formula; symmetry; case; functional; remark; result; experimental value
BaV₂O₅(SeO₃); Pnma; -; revTPSS; -; "cell length a 14.153 Å; unit-cell edge length b 5.384 Å; unit-cell edge length c 9.041 Å"; a = 13.929, b = 5.379, c = 8.985 Å (296 K, diffraction, on the paper's own axes)
zircon-type yttrium chromate(V); -; -; revTPSS; -; "shear modulus (isotropic average) 42.4 GPa; isotropic modulus of elasticity E 115 GPa; ν (polycrystalline) 0.352; elastic stiffness coefficient c11 214 GPa; elastic stiffness coefficient c12 57.6 GPa; elastic stiffness coefficient c13 84.8 GPa"; -
Tl4Nb2S11; P-1; -; HSE06+D3; -; atomic volume 24.4 Å^3/atom; volume 25.44 Å³/atom (diffraction)
CsCl-type ScPt; -; -; vdW-DF2; -; ΔH_f -1.33 eV/atom; formation enthalpy -209.6 kJ/mol
KGaSnSe₄; I222; -; r2SCAN; -; atomic volume 31.9 Å^3/atom; -
YAH (yttrium orthoaluminate); -; structure relaxed at the r²SCAN level; PBE0; -; theoretical band gap 6.08 eV; -
tetragonal spinel zinc manganite; -; -; PBE+U; -; atomic volume 11.3 Å^3/atom; volume 10.80 Å³/atom (diffraction)
tetragonal cadmium phosphide; -; -; r2SCAN; -; unit-cell edge length c 12.315 Å; a = 8.76, c = 12.31 Å (tetragonal)
SiS2-type beryllium chloride; -; -; revTPSS; it relaxed far from the starting structure; ΔH_f -1.46 eV/atom; formation enthalpy -494 kJ/mol (SiS2 type)
Pd₂Ga; Pnma; -; PBE0; -; atomic volume 14.7 Å^3/atom; volume 14.54 Å³/atom (diffraction)
wolframite nickel tungstate; -; -; r2SCAN+rVV10; -; cohesive energy E_coh 6.15 eV/atom; -
BeTe; F-43m; on the r2SCAN structure; r2SCAN with independent particles and G0W0's gap, at 589 nm; -; "real part of the refractive index 2.60; linear birefringence 0.000"; refractive index 2.65 (at 589 nm)
CaC2-type strontium carbide; -; -; SCAN; -; atomic volume 18.7 Å^3/atom; volume 19.09 Å³/atom (diffraction)
Eu₂ZnGe₂OS₆; P4̄2₁m; -; r2SCANh; -; atomic volume 22.6 Å^3/atom; -
rock salt calcium oxide; -; -; RPBE; -; atomic volume 14.6 Å^3/atom; volume 13.92 Å³/atom (300 K, diffraction)
Sc₅Pb₃; P6₃/mcm; -; HSE06; -; atomic volume 24.2 Å^3/atom; volume 23.90 Å³/atom (diffraction)
FeSi-type cobalt monosilicide; -; -; BEEF-vdW; -; bulk elastic modulus 216 GPa; bulk modulus 207 GPa
MoSi2-type Hf₂Cu; I4/mmm; -; r2SCAN0; -; atomic volume 18.8 Å^3/atom; volume 18.64 Å³/atom (diffraction)
aluminum molybdate; P2₁/c; -; r2SCAN0; -; "cell length a 15.379 Å; unit-cell edge length b 9.019 Å; unit-cell edge length c 15.343 Å; unit cell parameter beta 109.05 degrees"; -
CaZn2P2; P-3m1; -; r2SCAN; -; unit-cell edge length c 6.815 Å; a = 4.038, c = 6.836 Å (trigonal P-3m1 Zintl phase, powder X-ray diffraction refinement)
potassium chromate; Pnma; structure relaxed at the r²SCAN level; RPA; -; ΔH_f -2.07 eV/atom; formation enthalpy -1403.7 kJ/mol (298 K)
wulfenite (lead molybdate); I4₁/a; -; r2SCAN0; -; static k value 32.4; static permittivity 40.6 (tetragonal, along c)
gamma-silicon nitride; Fd3̄m; -; BLYP; -; cell length a 7.841 Å; a = 7.738 Å (cubic spinel (gamma), powder, quoted from earlier experiment)
Rh₂Si; Pnma; -; optB88-vdW; -; atomic volume 13.5 Å^3/atom; -